Computed values

Task: estimate the HSE06@PBE result for MgZnO2 (magnesium zinc oxide) (P3m1, #156) (+1% equibiaxial strain in (0001)).
Answer: calculated smallest direct gap 3.573 eV
When MgZnO2 (alloy, P63mc) is measured, the band gap is 4.5 eV (film).

Q: What does PBE0 give for SnGe3Se4 (Pm) (+3% biaxial strain in the (001) plane, other dimensions held)?
A: The calculated smallest direct gap is 2.041 eV.

Task: estimate the r²SCAN+D3(BJ) result for H3TeCCl3 (P2_1/c, #14) (-2% strain applied along the [010] axis).
Answer: calculated smallest direct gap 3.410 eV

Q: What does HSE06@PBE give for InGa4AlN6 (indium gallium aluminum nitride) (Cm, #8)?
A: The calculated smallest direct gap is 2.636 eV.

Q: What does LDA give for LiBaH3 (lithium barium hydride) (Pm-3m, #221)?
A: The calculated smallest direct gap is 2.303 eV.

Task: estimate the GGA-PBE result for α-NaAlO2 (R-3m) (-0.5% uniaxial strain along [1-100]).
Answer: calculated smallest direct gap 4.768 eV

Q: What does r²SCAN give for the Mg-Pb compound Mg2Pb (Fm-3m, #225) (at 4 gigapascals)?
A: The calculated smallest direct gap is 1.105 eV.

Q: What does PBE+D3(BJ) give for alpha-SnO (P4/nmm, #129) (+0.8% equibiaxial strain in (001)) (remark: doubtful: the gap is so narrow that the bands may be crossed or inverted)?
A: The calculated smallest direct gap is 1.835 eV.
Experiment gives unstrained SnO (P4/nmm) a smallest direct gap of 2.5 eV.